First-principles data

| formula | space group | system | method | volume [Å³/atom] | experiment |
|---|---|---|---|---|---|
| MgCdZn2S4 | P3m1 | +1.5% uniaxial strain along [11-20] | PBE+D3(BJ) | 22.1 | - |
| TaWMo2Se8 | #8 | - | GFN1-xTB (tight binding) | 19.1 | - |
| PdNi | #166 | (0001) plane strained biaxially by -2% | MEAM (force field) | 12.9 | - |
| Co3Ni4Cu3 | #156 | (0001) plane strained biaxially by +1% | r2SCAN | 11.0 | - |
| Sn5Si7 | P3m1 | -0.8% biaxial strain in the (10-10) plane | GFN1-xTB (tight binding) | 25.9 | - |
| zinc-blende ZnS | - | 4 GPa | MACE-MPA-0 (machine-learned potential) | 19.2 | ZnS (F-43m) at ambient pressure: volume = 19.84 Å³/atom (diffraction) |
| LiFe2ZnAs2 | #51 | (001) plane strained biaxially by +2% | PET-OMAD-S (machine-learned potential) | 14.2 | - |
| wurtzite silicon carbide | - | initially wurtzite | LDA | 10.2 | volume = 10.34 Å³/atom (diffraction) |
| hcp Nb | P63/mmc | - | PBEsol | 18.0 | Nb (Im-3m): volume = 18.56 Å³/atom (diffraction) |
| ZrO2 | Pca21 | - | rigid-ion Morse (force field) | 11.4 | volume = 11.28 Å³/atom (diffraction) |
| C40 chromium disilicide | #180 | [0001] axis strained uniaxially by +2% | PBEsol | 11.7 | unstrained CrSi2 (P6422): volume = 12.02 Å³/atom (diffraction) |
| Mn2PtPd | #47 | - | r2SCAN | 14.8 | - |
| Mg3Al2O6 | R3m | +1.6% biaxial strain in the (0001) plane | rigid-ion Morse (force field) | 10.7 | - |
| ScYO3 | #8 | - | PBEsol | 13.3 | - |
| Cd4SSeTe2 | #6 | 4 GPa | r²SCAN+D3(BJ) | 28.4 | - |
| WAl | Cmme | - | optB86b-vdW | 15.7 | - |
| FePdAs2Se2 | P21 | at 5 GPa | PET-OMAD-S (machine-learned potential) | 16.1 | - |
| cubic aluminum arsenide | - | (111) plane strained biaxially by -1% | WC | 22.9 | unstrained AlAs (F-43m): volume = 22.67 Å³/atom (diffraction) |
| AgInCl4 | #12 | - | LDA | 23.0 | - |
| Ag2LiCl2Br | #156 | - | PBEsol | 20.1 | - |
| SiPb | P63mc | at 2 GPa | r2SCAN | 28.7 | - |
| HfGeNb2O8 | Pmm2 | - | rVV10 | 11.4 | - |
| copper(II) sulfide | #131 | [100] axis strained uniaxially by +1.6% | PBEsol | 17.5 | unstrained CuS (P63/mmc): volume = 16.97 Å³/atom (diffraction) |
| Ag2Sn2C3 | #160 | - | PBEsol | 15.5 | - |